Calculated properties

Calculations on a (11-20) film of BAlN2 (about 9 Å thick (on the ordered crystal's own axes)) with GGA-PBEsol yield a VBM depth below vacuum of 5.18 eV.

With GGA-PBEsol, we obtain for the (100) surface of SrCaTi2O6 (space group I-42m) (10.8 Å film) a VBM depth below vacuum of 6.32 eV.

With GGA-PBEsol, we obtain for the (11-20) surface of BaHfN2 (space group R3m) (3.6 Å film) a VBM depth below vacuum of 3.26 eV.

Calculations on a (11-20) slab of CdZnS<sub>2</sub> (with a thickness of about 8 Å, orientation given in the ordered crystal's own axes) with r²SCAN yield a VBM depth below vacuum of 6.38 eV.

Calculations on a nanosheet of HfSSe (space group P3m1) (3 ML) with LDA (remark: doubtful) yield a VBM depth below vacuum of 5.98 eV.

Calculations on a nanosheet of Sc<sub>2</sub>SeTe<sub>2</sub> with GGA-PBEsol (remark: doubtful) yield a VBM depth below vacuum of 5.25 eV.

With HSE, we obtain for a nanosheet of WMoSe<sub>4</sub> (space group C2/m) (2 ML) a VBM depth below vacuum of 5.40 eV.

Calculations on Ga<sub>3</sub>PAs<sub>2</sub>(1 0 0) (space group Imm2) (4.0 Å thin film) with PBE0@PBE yield a VBM depth below vacuum of 6.15 eV.

Calculations on the (11-20) surface of hexagonal diamond Si (space group P63/mmc) (7.7 Å film, hydrogen-capped) with GGA-PBEsol yield a VBM depth below vacuum of 4.89 eV.

With PW91, we obtain for zinc-blende GaP(1 1 0) (space group F-43m) (5.8 Å thin film) a VBM depth below vacuum of 5.48 eV. In the lab, it shows an ionisation energy of 5.95 eV ((110) face).

With GGA-PBE, we obtain for FeAlF<sub>5</sub>(1 0 0) (space group Immm) (7.2 Å thin film) a VBM depth below vacuum of 4.54 eV.

With HSE06@PBE, we obtain for B<sub>3</sub>As<sub>2</sub>Sb(1 0 0) (space group Imm2) (6.9 Å thin film) a VBM depth below vacuum of 5.47 eV.